monoclinic Ta<sub>2</sub>PSbS<sub>2</sub> (space group #8) was studied in PET-OMAD-S (machine-learned potential), where its volume equals 18.6 Å³/atom.
Within DFT-LDA, wurtzite InP (space group P63mc) is found to have an electron effective mass of 0.05 m_e. In experiments on InP (P63mc), the electron mass is 0.078 m_e (nanostructure, along c, magneto-photoluminescence up to 29 T).